DFT-LDA predicts that Ge$_{2}$PbC$_{3}$ (P3m1, trigonal) ([0001] axis strained uniaxially by -2.25%) has a volume per atom of 13.3 Å^3/atom.
EAM (force field) gives Fe3Co2Ni (P4/mmm) (+1% uniaxial strain along [001]) a volume per atom of 11.4 Å^3/atom.
SevenNet-0 (machine-learned potential) gives Co$_{5}$Ir (C2/m, monoclinic) ([100] axis strained uniaxially by +1.5%) a volume per atom of 11.5 Å^3/atom.
PBEsol+D3(BJ) gives InCaRbP$_{2}$ (P$\bar{4}$m2, tetragonal) (ε$_{biax}$ = +2.4% in the (001) plane) a volume per atom of 32.7 Å^3/atom.
GGA-PBEsol predicts that Zn$_{2}$HgO$_{3}$ (R3, rhombohedral) (ε$_{biax}$ = +1.2% in the (0001) plane) has a volume per atom of 13.6 Å^3/atom.
PET-MAD-S 1.6+D3(BJ) (machine-learned potential) gives AlScYN$_{3}$ (P2/c, monoclinic) (at 5 gigapascals) a volume per atom of 11.0 Å^3/atom.
PET-OMat-S (machine-learned potential) predicts that HfGeSi (F222, orthorhombic) has a volume per atom of 17.1 Å^3/atom.
PET-MAD-S 1.6 (machine-learned potential) gives Nb$_{2}$BiKO$_{6}$ (P4/mmm, tetragonal) (at 10 gigapascals) a volume per atom of 12.4 Å^3/atom.
r2SCAN meta-GGA gives WNb$_{3}$O$_{8}$ (Cmmm, orthorhombic) a volume per atom of 11.6 Å^3/atom.
r2SCAN meta-GGA predicts that HfTi$_{2}$PbO$_{6}$ (P4/mmm, tetragonal) has a volume per atom of 11.5 Å^3/atom.
GGA-PBEsol predicts that BaSi$_{2}$ (P6/mmm, hexagonal) ([1$\bar{1}$00] axis strained uniaxially by -0.5%) has a volume per atom of 24.3 Å^3/atom. Measurements on unstrained BaSi2 (P6/mmm) find a volume of 26.87 Å³/atom (diffraction).
GGA-PBEsol predicts that Zr$_{2}$W$_{3}$Hf$_{3}$C$_{4}$ (P3m1, trigonal) has a volume per atom of 14.5 Å^3/atom.
GGA-PBEsol predicts that SnInAu (Cm, monoclinic) (ε$_{biax}$ = +3% in the (001) plane) has a volume per atom of 25.2 Å^3/atom.
PET-MAD-S 1.6+D3(BJ) (machine-learned potential) gives TiZrCaSrO$_{6}$ (I$\bar{4}$, tetragonal) ([100] axis strained uniaxially by +2%) a volume per atom of 12.5 Å^3/atom.
r2SCAN+rVV10 gives Ru$_{3}$Ta (Pm$\bar{3}$m, cubic) a volume per atom of 14.5 Å^3/atom.
GFN1-xTB (tight binding) predicts that Ti$_{3}$HfO$_{8}$ (C222, orthorhombic) (ε$_{biax}$ = +3% in the (100) plane) has a volume per atom of 11.1 Å^3/atom.